Crystal  Space group  System  Method  Remark  Volume per atom [A^3/atom]  lab value
Co<sub>6</sub>PdGe<sub>4</sub>  No. 156  -  SevenNet-0 (machine-learned potential)  -  13.4  -
BaHgP  No. 194  -  LDA  -  25.6  -
laitakarite (Bi<sub>4</sub>Se<sub>3</sub>)  -  +2.4% uniaxial strain along [0001]  vdW-DF3-opt2  -  30.8  unstrained Bi4Se3 (R-3m): volume = 30.08 Å³/atom (diffraction)
HgCu7  Fm-3m  -  GFN1-xTB (tight binding)  -  14.4  -
NbSnS4  P2/m  -  rVV10  -  22.5  -
Co<sub>4</sub>PdPt  No. 8  -  PBEsol  -  12.1  -
hanawaltite (Hg<sub>7</sub>O<sub>3</sub>Cl<sub>2</sub>)  -  -2% biaxial strain in the (001) plane  LDA  doubtful: it relaxed to a cell whose proportions differ from the given one's by over 8%  21.0  unstrained Hg7O3Cl2 (Pbcm): volume = 22.02 Å³/atom (diffraction)
AgBi2F8  C2/m  -  SevenNet-l3i5 (machine-learned potential)  -  14.1  -
Hf<sub>2</sub>CAs  No. 194  -  HSE06  -  15.8  -
NpAsTe  No. 129  +1% uniaxial strain along [001]  PBEsol  -  23.9  -
Mn<sub>3</sub>Co<sub>4</sub>Ga  No. 139  -  MACE-MPA-0 (machine-learned potential)  -  12.0  -
Mg2Si  Fm-3m  -  r2SCAN  -  21.1  volume = 21.34 Å³/atom (diffraction)